Within DFT-LDA, potassium hexafluoroplumbate [P-3m1] is found to have an atomic volume of 14 Å³ per atom.
Ni3PdC [Pm-3m] was studied in r²SCAN, where its atomic volume equals 11 Å³ per atom.
Cu2CdSnSSe3 [Cm] (+3% uniaxial strain along [010]) was studied in optPBE-vdW, where its atomic volume equals 25 Å³ per atom.
Within MACE-MPA-0 (machine-learned potential), Ag2Si [R-3m] is found to have an atomic volume of 18 Å³ per atom.
CaAuPdGe2 [I-4m2] was studied in PET-OMat-S (machine-learned potential), where its atomic volume equals 20 Å³ per atom.
As measured, Fe3Ga (Pm-3m) has a volume of 12.45 Å³/atom (diffraction). D03 Fe3Ga was studied in GGA-PBEsol, where its atomic volume equals 12 Å³ per atom.
η-manganese(II) nitride [I4/mmm] was studied in r2SCAN+rVV10, where its atomic volume equals 10 Å³ per atom.
Experimentally, Ac2O3 (P-3m1) has a volume of 18.16 Å³/atom (diffraction). Within r2SCAN+rVV10, actinium oxide [P-3m1] is found to have an atomic volume of 18 Å³ per atom.
Ni2Co3 [I4/mmm] was studied in EAM (force field), where its atomic volume equals 11 Å³ per atom.
Within GGA-PBEsol, Sn2GePb5 [Pm] is found to have an atomic volume of 37 Å³ per atom.
Be4SiC3N8 [C2] was studied in r²SCAN, where its atomic volume equals 10 Å³ per atom.
Zr3Ti3Si2P [P-62m] was studied in HSE, where its atomic volume equals 17 Å³ per atom.
In experiments on unstrained ZrS (P4/nmm), the volume is 19.88 Å³/atom (diffraction). zirconium monosulfide [P4/nmm] (-0.8% biaxial strain in the (110) plane) was studied in TM, where its atomic volume equals 17 Å³ per atom.
ordered Hf0.5Zr0.5Mg5 [C2/m] was studied in optB86b-vdW, where its atomic volume equals 22 Å³ per atom.
Within vdW-DF2, ordered MoSe0.5Te1.5 [Pm] (-3% uniaxial strain along [100]) is found to have an atomic volume of 28 Å³ per atom.
In the lab, unstrained BN (F-43m) shows a volume of 5.91 Å³/atom (diffraction). Within GGA-PBEsol, c-boron nitride (+3.6% uniaxial strain along [001]) is found to have an atomic volume of 6 Å³ per atom.
In4Sn [C2/m] was studied in HSE, where its atomic volume equals 27 Å³ per atom.
Within PBEsol+D3(BJ), CuSi2P3 [Imm2] is found to have an atomic volume of 17 Å³ per atom.
TaAg2In [P2/m] was studied in BEEF-vdW, where its atomic volume equals 19 Å³ per atom.
Within PET-OMAD-S (machine-learned potential), Au3In4 [Cmmm] (remark: doubtful: it relaxed to a cell whose proportions differ from the given one's by over 8%) is found to have an atomic volume of 22 Å³ per atom.
NaCaAt3 [P63/mmc] (at 3 GPa) was studied in r2SCAN+D3(BJ)-ATM, where its atomic volume equals 40 Å³ per atom.
AuAlS2 [P63/mmc] was studied in GGA-PBEsol, where its atomic volume equals 19 Å³ per atom.
Cs2MgPbSe2S2 [C2] was studied in HSE, where its atomic volume equals 33 Å³ per atom.
Within AM05, YZr2N3 [I4/mmm] (-0.5% biaxial strain in the (001) plane) is found to have an atomic volume of 12 Å³ per atom.